DFT results

Ba2BiInSe5 (No. 36); B3LYP; E_f: -1.39 eV per atom
Hg3AsS4Br (P63mc); LAK; cell length a: 7.651 angstrom; lattice parameter c: 9.714 angstrom [experimental value: a = 7.43, c = 9.364 Å (hexagonal)]
CaGeO3 perovskite (No. 62); BEEF-vdW; cell length a: 5.383 angstrom; unit-cell edge length b: 7.567 angstrom; lattice parameter c: 5.342 angstrom [experimental value: a = 5.261, b = 5.27, c = 7.447 Å (orthorhombic GdFeO3-type perovskite, single crystal, 300 K, Pbnm setting, single-crystal X-ray diffraction, on the paper's own axes)]
CsNbB2O6 (No. 31); PBE0; cell length a: 7.560 angstrom; unit-cell edge length b: 4.026 angstrom; lattice parameter c: 9.780 angstrom [experimental value: a = 7.527, b = 3.988, c = 9.717 Å (diffraction, on the paper's own axes)]
URu2Si2 (No. 139); revPBE; cell length a: 4.169 angstrom; lattice parameter c: 9.610 angstrom [experimental value: a = 4.124, c = 9.582 Å (body-centred tetragonal)]
Ba6Al4(B6O13)(B6O14)(BO3)2 (P-1); RPBE; E_f: -2.61 eV per atom
CsLaP4O12 (No. 4), at the r²SCAN equilibrium geometry; G0W0@r2SCAN; calculated E_gap: 9.17 eV
tetragonal YPO4; RPBE (remark: the highest of several in any direction); longitudinal-optical (LO) phonon frequency at the Brillouin zone center: 1115 cm⁻¹
Fe2(SeO3)3 (No. 176); revPBE; E_f: -0.80 eV per atom [experimental value: Fe2(SeO3)3 (phase not stated): formation enthalpy -1706.2 kJ/mol, or -1.2631 eV/atom (298 K)]
D024 HfPd3; r2SCAN-L; cell length a: 5.656 angstrom; lattice parameter c: 9.278 angstrom [experimental value: a = 5.606, c = 9.211 Å (TiNi3 type)]
MoSi2-type OsAl2; RPBE; E_f: -0.53 eV per atom
monoclinic LaVO4; GGA-PBE; maximum phonon frequency at Γ with the non-analytical term correction: 905 cm⁻¹
crednerite (CuMnO2); r2SCAN+D3; E_f: -1.51 eV per atom
alpha-Al2O3 (R-3c); r²SCAN; εs: 9.9 [experimental value: static permittivity 9.6 (α (corundum), 298 K, 99% Al2O3 ceramic)]
full-Heusler LiPd2Ge; HSEsol; cell volume per atom: 13.2 A^3/atom
Ag2MoI4O14 (C2/c); rVV10; E_f: -0.72 eV per atom
Pb4Ga4GeS12 (No. 114); PBE+D3; cell length a: 12.689 angstrom; lattice parameter c: 6.040 angstrom [experimental value: a = 12.673, c = 6.128 Å (tetragonal)]
tetragonal BaTiO3 (No. 99); HSE06+D3; bulk modulus: 148 GPa [experimental value: bulk modulus 177 GPa (tetragonal, polycrystal, 293 K, isotropic average from single-crystal data)]
Li2SiO3 (No. 36); BEEF-vdW; calculated E_gap: 5.42 eV
BaV2O6·H2O (P212121); r²SCAN; G (polycrystalline average): 17.6 GPa; aggregate Young's modulus: 45.0 GPa; effective isotropic Poisson ratio: 0.277; elastic stiffness c11: 62.2 GPa; elastic stiffness c12: 30.4 GPa; elastic stiffness c13: 23.9 GPa
tetragonal CsAuBr3 perovskite (No. 139); r²SCAN; lattice parameter c: 11.502 angstrom [experimental value: a = 7.759, c = 11.308 Å (tetragonal distorted perovskite, powder X-ray diffraction)]
perovskite KNiF3; HSE; cell volume per atom: 13.1 A^3/atom
L21 Co2FeSi; revTPSS; E_f: -0.45 eV per atom [experimental value: formation enthalpy -154 kJ/mol (powder, 298 K, high-temperature direct synthesis calorimetry)]
Ag8SnSe6 (Pmn21); PBE0 (remark: it relaxed far from the starting structure); calculated E_gap: 1.34 eV [experimental value: band gap 0.8 eV (powder, optical absorption)]